Calculated properties

DFT-r2SCAN run on Ge₅Te₆ in #15 finished: V/N = 31.9 Å^3/atom
DFT-HSE06 run on Ba₃ClInSe₄ in #140 finished: V/N = 31.3 Å^3/atom; vs observed: volume 30.39 Å³/atom (153 K, diffraction)
r2SCAN+rVV10 run on calcium magnesium arsenide (Ca₂MgAs₂) in #36 finished: V/N = 24.9 Å^3/atom
DFT-r2SCAN run on antifluorite Rb₂S in #225 finished: V/N = 39.1 Å^3/atom; vs observed: volume 37.31 Å³/atom (diffraction)
DFT-r2SCAN run on platinum zinc arsenide (Pt₅ZnAs) in #123 finished: V/N = 15.7 Å^3/atom
DFT-r2SCAN run on Pr5Co19B6 in P6/mmm finished: V/N = 12.6 Å^3/atom; vs observed: volume 12.56 Å³/atom (diffraction)
DFT-r2SCAN run on intermetallic CdBi₂ in #58 finished: V/N = 31.2 Å^3/atom
DFT-r2SCAN run on zirconium rhodium antimonide (Zr₁₀RhSb₅) in #97 finished: V/N = 21.7 Å^3/atom
DFT-r2SCAN run on intermetallic ScZrNi₂Sn₂ in #160 finished: V/N = 19.2 Å^3/atom
r2SCANh run on strontium tantalum oxide (Sr₂Ta₂O₇) in #63 finished: V/N = 13.9 Å^3/atom; vs observed: Sr2Ta2O7 (Cmc21): volume 13.84 Å³/atom (diffraction)
r2SCAN+rVV10 run on HfTaSe4 in C2/m finished: V/N = 23.5 Å^3/atom
r2SCAN+rVV10 run on intermetallic Ca₃Au₂Bi in #164 finished: V/N = 25.7 Å^3/atom
DFT-r2SCAN run on CsHg2Tl9 in I41/amd finished: V/N = 32.1 Å^3/atom
r2SCAN+rVV10 run on Bi₃OTe₃ in #176 finished: V/N = 32.4 Å^3/atom
DFT-HSE06 run on B₂Co₃O₆ kotoite finished: V/N = 9.5 Å^3/atom; vs observed: volume 9.49 Å³/atom (diffraction)
DFT-r2SCAN run on intermetallic Fe₇Ni₃ in #12 finished: V/N = 11.5 Å^3/atom
DFT-HSE06 run on HgO₆Rb₂Te₂ in #12 finished: V/N = 20.4 Å^3/atom
DFT-r2SCAN run on intermetallic SrPd₂Ag₃ in #191 finished: V/N = 20.2 Å^3/atom
r2SCAN+rVV10 run on strontium bismuth titanium oxide (Sr₂Bi₄Ti₅O₁₈) in #41 finished: V/N = 12.4 Å^3/atom
DFT-r2SCAN run on intermetallic HoMgIn in #189 finished: V/N = 24.9 Å^3/atom
HSEsol run on lead titanium oxide (Pb₃TiO₅) in #4 finished: V/N = 17.5 Å^3/atom
HSE06+D3 run on chalcopyrite AlCuS₂ finished: V/N = 17.9 Å^3/atom; vs observed: volume 18.57 Å³/atom (diffraction)
r2SCAN+rVV10 run on actinium tin selenide (Ac₃SnSe₂) in #164 finished: V/N = 34.4 Å^3/atom
r2SCAN+rVV10 run on BaCdPSb in #139 finished: V/N = 28.1 Å^3/atom